1. tetragonal LiY2Si2 [P4/mbm, no. 127]: DFT (r2SCAN) magnetic moment 0.15 μB/atom
2. Pd5Se4 [P21/c]: DFT (r2SCAN) ratio of the second-largest to the largest principal plasma energy 0.95, solar absorptance of a flat surface 39 %, luminous transmittance in daylight (10 nm film) 32 %, −ε1/ε2 at 633 nm 0.43, optical reflectivity at a wavelength of 633 nm 61 %, difference in reflectivity between polarization directions at a wavelength of 633 nm 4 points
3. CaMnGe2O6 [C2/c]: r2SCAN+U, with HSE06's ε∞ total (electronic + ionic) dielectric constant 9.6
4. tetragonal Li2ZnSiS4 [I-4, no. 82]: r2SCAN+rVV10 largest principal value of the r2SCAN BTE lattice thermal conductivity tensor at 300 K 10.94 W m-1 K-1
5. orthorhombic MgAuZn [Cmcm, no. 63]: DFT (r2SCAN) magnetic moment 0.00 μB/atom
6. orthorhombic Sr3Cu2Si3 [Amm2, no. 38]: DFT-PBEsol elastic shear modulus 22 GPa, tensile modulus 55 GPa
7. rhombohedral Ho2SnI2 [R-3m, no. 166], (0001) surface plane: r2SCAN+rVV10 (remark: 4f levels left out) ionization potential (IP) 4.21 eV
8. monoclinic Mo3Al2GeSi3 [C2, no. 5]: r2SCAN+rVV10 energy width of the hyperbolic regime 0.00 eV, chroma C* 1, L* 74, redness (a*) 1, CIELAB yellow-blue coordinate b* 0.0, smallest principal value of ħω_p 2.16 eV
9. monoclinic Na3Sr2SbO6 [C2/m, no. 12]: HSE06, on the structure from PBE0 electronic contribution to the relative permittivity at the HSE06 level 2.97
10. HfPS [Immm]: hybrid DFT (HSE06) average volume per atom 17.6 A^3/atom
11. Ca2IrO5 [Pnma], (100) surface: DFT (r2SCAN) (remark: perhaps lowered by a distortion) surface energy 0.85 J/m2
12. η-Ti3NiAl2O: isotropic Eliashberg theory in r2SCAN isotropic Eliashberg Tc (r2SCAN, SOC-corrected where applicable) 0.5 K
13. TiTeSe [C2/m]: r2SCAN+D4 enthalpy of formation -1.07 eV/atom
14. LuMoO4 [C2/c]: r2SCAN, Reuss's bound at 300 K r2SCAN Reuss-averaged bulk modulus at 300 K 163.4 GPa
15. rhombohedral AgSeCN [R3m, no. 160]: hybrid DFT (HSE06) enthalpy of formation 0.29 eV/atom
16. delafossite CuScO2 [R-3m, no. 166]: Boltzmann equation in r2SCAN Wigner coherence term as a fraction of the total lattice thermal conductivity at 300 K (r2SCAN, Boltzmann transport) 0.67 %, maximum-to-minimum directional phonon thermal conductivity ratio at 300 K from the r²SCAN functional 1.5, minimum over directions of the r2SCAN lattice thermal conductivity (LTC) at 300 K 19.24 W m-1 K-1, average frequency-normalised phonon broadening at 300 K at the r2SCAN level 1.6 %, directionally averaged lattice thermal conductivity κL at 300 K from the r2SCAN phonon BTE 22.44 W m-1 K-1
17. monoclinic Gd2Cl3 [C2/m, no. 12]: Boltzmann equation in r2SCAN (remark: without scattering by spins) maximum-to-minimum directional phonon thermal conductivity ratio at 300 K from the r²SCAN functional 4, minimum over directions of the r2SCAN lattice thermal conductivity (LTC) at 300 K 1.21 W m-1 K-1, directionally averaged lattice thermal conductivity κL at 300 K from the r2SCAN phonon BTE 2.93 W m-1 K-1
18. tetragonal Li2CaSiO4 [I-42m, no. 121]: DFT (r2SCAN) incompressibility 103 GPa
19. InGeTe [R-3m]: DFT (r2SCAN) elastic shear modulus 14 GPa, tensile modulus 35 GPa
20. Y2CdPb3 [Cmmm], (151) surface: DFT (r2SCAN) surface energy 0.70 J/m2
21. CsGaS3 [P21/c]: DD-r2SCANH with spin-orbit coupling calculated band gap 4.73 eV [measured: band gap = 2.78 eV (powder, optical absorption edge)]
22. monoclinic Al10Si2O19 [Pm, no. 6]: r2SCAN+rVV10 calculated density 3.04 g/cm3, formation energy with respect to competing phases 97 meV atom⁻¹, cohesive energy of the solid 6.48 eV/atom [measured: Al5SiO9.5 (alloy, mullite, Pbam): density = 3.11 g/cm³ (single crystal, 298 K)]
23. trigonal ScZr2N3 [P-3m1, no. 164], (10-12) surface plane: DFT (r2SCAN) surface energy 1.55 J/m2
24. tetragonal LaVO4 [I4_1/amd, no. 141]: HSE06+D3 magnetic moment 0.00 μB/atom
25. scheelite-type LiSmMo2O8 [I-4, no. 82]: DFT (r2SCAN) average volume per atom 12.6 A^3/atom
26. orthorhombic Zr3Mn2Ga6 [Pmmn, no. 59]: DFT (r2SCAN) calculated density 7.13 g/cm3, formation energy with respect to competing phases -2 meV atom⁻¹, cohesive energy of the solid 4.23 eV/atom, DOS(EF) 0.57 per eV per atom
27. rhombohedral ZnGaPS [R3m, no. 160]: r2SCAN's bands fitted to HSE06's (with spin-orbit coupling) Eg used (HSE06+SOC) 2.76 eV
28. trigonal BaMg5P4 [P-3m1, no. 164]: DFT (r2SCAN) elastic shear modulus 32 GPa, tensile modulus 81 GPa
29. cubic NaSn4S8 [F-43m, no. 216]: r2SCAN+rVV10 incompressibility 48 GPa
30. Hf4CdZn [Cmmm]: Meep, on r2SCAN ER of the wire-grid polarizer (WGP) at 248 nm 28.9 dB, WGP transmittance at 248 nm 45 %
31. Ti5InSb2 [I4/mcm]: DFT (r2SCAN) enthalpy of formation -0.48 eV/atom
32. Tl2Mn3F8 [C2/m]: r2SCAN+U calculated smallest valence-to-conduction band separation at the same k-point 3.30 eV